Calculated properties

Compound	Space group	Case	experimental value	Method	Bulk modulus [GPa]
LiH	Fm3̄m	-	bulk modulus 33.7 GPa	DFT-PBEsol	37
hexagonal diamond Si	-	under biaxial strain of +1.5% in the (101̄0) plane	unstrained Si (Fd-3m): bulk modulus 99 GPa (experimental reference value)	DFT-PBEsol	84
graphite (C)	P6₃/mmc	-	bulk modulus 33 GPa (graphite, 298 K)	rev-vdW-DF2	161
Ge3Si	P3m1	-4.5% biaxial strain in the (0001) plane	-	DFT-PBEsol	101
Ta3HfC4	P4/mmm	-	-	DFT-r2SCAN	315
Ga₂AlPSb₂	I4̄m2	-	-	DFT-PBEsol	60
β′-MgAg	-	-	bulk modulus 66.2 GPa (beta', single crystal, 250 K, from single-crystal elastic constants)	DFT (LDA)	83
InAl₂N₂As	I4̄m2	-	-	PET-OMat-S (machine-learned potential)	110
TiIrAl	I4mm	-	-	DFT-r2SCAN	179
rock-salt YSb	Fm-3m	-	bulk modulus 58 GPa (synchrotron powder X-ray diffraction under pressure)	DFT-PBEsol	65
Ta2RuAl5	P4/mmm	-	-	DFT-PBEsol	155
HgZnS₂	P3m1	-	-	DFT-PBEsol	66